Computed values

Ag2FeSnS4 (space group Fmm2)
functional: Hartree-Fock
magnetic moment: 0.00 μB per atom

La6N4TeS (space group C2/m)
functional: MACE-MPA-0 (machine-learned potential)
remark: without LO-TO splitting
highest zone-center phonon: 306 cm⁻¹

Ba3SrTa2S9 (space group P-3m1)
functional: DFT (PBEsol)
formation energy: -1.60 eV per atom

AgAlSnSe4 (space group I-4)
functional: DFT (PBEsol)
volume: 26.2 Å³ per atom

ordered NbAs0.125P0.875 (space group Cmm2), +1.6% biaxial strain in the (010) plane
functional: MS0
density of states within about 0.4 eV of the Fermi level: 0.226 states/eV per atom
energy relative to the unstrained cell: 7.448 meV/atom
mean in-plane stress, positive in tension: 4.738 GPa

ordered Ge0.625Si0.375 (space group Pm), +3.6% biaxial strain in the (001) plane
functional: GFN1-xTB (tight binding)
remark: without LO-TO splitting
highest zone-center phonon: 312 cm⁻¹

CdZnPb2Sb4 (space group I-4)
functional: r2SCAN meta-GGA
volume: 34.8 Å³ per atom

Na2ThP2 (space group P-3m1)
functional: LDA+SOC
lowest optical phonon at the zone centre (negative if imaginary): 126.2 cm⁻¹

Rb2BaThSe4 (space group P2/m)
functional: DFT (PBEsol)
volume: 34.5 Å³ per atom

BaIn2O4 (space group I41/amd)
functional: rev-vdW-DF2
volume: 16.3 Å³ per atom
experimental value: BaIn2O4 (P21/c): volume 14.68 Å³/atom (diffraction)

In2AlGaS4 (space group I-42m)
functional: DFT (PBEsol)
remark: without LO-TO splitting
highest zone-center phonon: 467 cm⁻¹

Cu3VS3Se (space group R3m), +0.75% uniaxial strain along [11-20]
functional: r2SCAN meta-GGA
remark: without LO-TO splitting
highest zone-center phonon: 446 cm⁻¹

Pt5Pd (space group Cmmm)
functional: HSE06 hybrid DFT
remark: without LO-TO splitting
highest zone-center phonon: 205 cm⁻¹

zinc-blende indium mononitride
functional: r2SCAN meta-GGA
mean lattice thermal conductivity at 300 K: 117.9 W/(m K)
mean lattice thermal conductivity at 300 K with a single isotope of each element: 119.4 W/(m K)
experimental value: InN (wurtzite, P63mc): thermal conductivity 1 W/(cm K) (300 K)

TiTa2Mo3 (space group P4/mmm)
functional: optB86b-vdW
density of states within about 0.2 eV of the Fermi level: 1.106 states/eV per atom

Ga4AlN2As3 (space group R3m)
functional: HSE06 hybrid DFT
density of states within about 0.2 eV of the Fermi level: 0.073 states/eV per atom

SrBi2S6 (space group P-31m), +1% uniaxial strain along [1-100]
functional: optB86b-vdW
density of states within about 0.2 eV of the Fermi level: 0.372 states/eV per atom

Ta2NbSb (space group P42/mmc)
functional: SOGGA11
volume: 18.9 Å³ per atom

PtNi3O6 (space group R3), +2% biaxial strain in the (0001) plane
functional: r2SCAN meta-GGA
strain normal to the (0001) plane: -2.106 %

GeSi5 (space group I-4m2)
functional: HISS
theoretical band gap: 1.38 eV

ZrInSeS (space group R3m)
functional: optB88-vdW
remark: doubtful: it includes the strain energy of another functional's geometry
formation energy: -1.18 eV per atom

W2CuNi (space group P4/mmm)
functional: WC
theoretical band gap: 0.00 eV

HgGa4Sb4S (space group R3m)
functional: HSE06 hybrid DFT
formation energy: -0.27 eV per atom

Lu3Ag2Al (space group P-3m1)
functional: r2SCAN meta-GGA
formation energy: -0.36 eV per atom